According to r²SCAN+rVV10+SOC, PbH2S2 in P-3m1 has an atomic volume of 21 Å³ per atom. According to PET-OMat-S (machine-learned potential), Cd4MgHgSe4Te2 in Pmm2 (external pressure of 4.5 GPa) has an atomic volume of 29 Å³ per atom. According to r2SCAN, TiNb4 intermetallic in I4/m has an atomic volume of 18 Å³ per atom. At the PET-MAD-S 1.6+D3(BJ) (machine-learned potential) level, Cd6S2SeTe3 in P3m1 ((10-10) in-plane biaxial strain of -2.4%) shows an atomic volume of 29 Å³ per atom. According to PET-OMat-S (machine-learned potential), scandium antimonide (ScSb) in P213 has an atomic volume of 24 Å³ per atom. When ScSb (Fm-3m) is measured, the volume is 25.05 Å³/atom (diffraction). At the PBEsol level, calcium lanthanum silver selenide (CaLaAgSe3) in P21/m shows an atomic volume of 26 Å³ per atom. According to HSE06, Al5PSb4 in I-4 (external pressure of 3 GPa) has an atomic volume of 26 Å³ per atom. According to r²SCAN+rVV10, HfTiS2Se2 in Cm has an atomic volume of 22 Å³ per atom. According to LDA, RbAg3F6 in Cmmm has an atomic volume of 16 Å³ per atom. According to r2SCAN, yttrium gallium aluminum nitride (YGa5AlN7) in R3m has an atomic volume of 10 Å³ per atom. According to PBEsol, nickel copper indium antimonide (Ni2Cu2InSb) in P-6m2 has an atomic volume of 14 Å³ per atom. At the HSE06 level, Os4Pd5 intermetallic in I4/mmm shows an atomic volume of 14 Å³ per atom. At the PET-MAD-S 1.6 (machine-learned potential) level, WHf3S4Se4 in Cm (50% unlike-species pairs, Cm ordering) shows an atomic volume of 23 Å³ per atom. According to MS0, Mg2HfPb in P4/mmm has an atomic volume of 21 Å³ per atom. According to r²SCAN+SOC, Mg3Pd4Ga2 intermetallic in P-3m1 ((0001) in-plane biaxial strain of +2.4%) has an atomic volume of 16 Å³ per atom. At the rev-vdW-DF2 level, hafnium platinum sulfide (HfPtS4) in P-3m1 shows an atomic volume of 20 Å³ per atom. According to MACE-MPA-0 (machine-learned potential), SrMg2Hg2 intermetallic in I4/mmm ((100) in-plane biaxial strain of +1.6%) has an atomic volume of 27 Å³ per atom. At the HSE06+D3(BJ) level, CH6F6N3As in R-3m (external pressure of 4.5 GPa) shows an atomic volume of 8 Å³ per atom. According to WC, Na3InCl6 in R-3 has an atomic volume of 26 Å³ per atom. According to r2SCAN, La3B2C2N2 in C2/m ((100) in-plane biaxial strain of -1%) has an atomic volume of 16 Å³ per atom. At the r²SCAN+D3(BJ) level, indium niobium sulfide (InNbS3) in P21/m shows an atomic volume of 20 Å³ per atom. At the PET-OMat-S (machine-learned potential) level, NbCo2 in P63/mmc (-4.5% biaxial strain in the (10-10) plane) shows an atomic volume of 12 Å³ per atom. Measurements on unstrained NbCo2 (Fd-3m) find a volume of 12.95 Å³/atom (diffraction). According to LAK, CrSO6 in P4/mmm has an atomic volume of 11 Å³ per atom. According to HSE06, Y2AsPO6 in R3m has an atomic volume of 17 Å³ per atom.